* defect chalcopyrite CdIn2Se4 (No. 82): DFT (r2SCAN) volumetric mass density 5.309 g/cm³, nearest-neighbor distance averaged over all atoms 2.616 Å, a-axis length 5.942 Å, lattice parameter c 11.66 Å, avg. NN distance at the Cd site (4 neighbors) 2.668 Å [observed: density 5.54 g/cm³ (β), a = 5.81, c = 11.62 Å (β)]
* B2 MgRh: DFT-PBE volumetric mass density 6.953 g/cm³, nearest-neighbor distance averaged over all atoms 2.702 Å, a-axis length 3.120 Å, avg. NN distance at the Mg site (8 neighbors) 2.702 Å [observed: a = 3.099 Å (X-ray powder diffraction)]
* AlN2Sc (No. 156): DFT-PBE volumetric mass density 3.306 g/cm³, nearest-neighbor distance averaged over all atoms 1.952 Å, a-axis length 3.340 Å, lattice parameter c 5.196 Å, avg. NN distance at the Sc site (4 neighbors) 2.065 Å
* CdNdPd (No. 189): DFT-PBEsol volumetric mass density 9.028 g/cm³, nearest-neighbor distance averaged over all atoms 2.892 Å, a-axis length 7.546 Å, lattice parameter c 4.062 Å, avg. NN distance at the Nd site (11 neighbors) 3.215 Å [observed: a = 7.648, c = 4.013 Å (powder X-ray diffraction)]
* BIn5N6 (No. 156): DFT-PBEsol volumetric mass density 6.609 g/cm³, nearest-neighbor distance averaged over all atoms 2.007 Å, a-axis length 3.415 Å, lattice parameter c 16.64 Å, avg. NN distance at the In site (4 neighbors) 2.130 Å
* SiSn (No. 15): DFT (r2SCAN) volumetric mass density 4.960 g/cm³, nearest-neighbor distance averaged over all atoms 2.490 Å, a-axis length 9.956 Å, unit-cell parameter b 7.393 Å, lattice parameter c 7.147 Å, angle between the a and c axes of the conventional cell 131.6 deg
* O8Sb2Zn3 (No. 15): DFT-PBE volumetric mass density 4.555 g/cm³, nearest-neighbor distance averaged over all atoms 1.908 Å, a-axis length 8.931 Å, unit-cell parameter b 6.233 Å, lattice parameter c 15.30 Å, angle between the a and c axes of the conventional cell 103.7 deg
* MoNbS2Se2 (No. 187): PBE+D3(BJ) volumetric mass density 5.940 g/cm³, nearest-neighbor distance averaged over all atoms 2.486 Å, a-axis length 3.283 Å, lattice parameter c 24.61 Å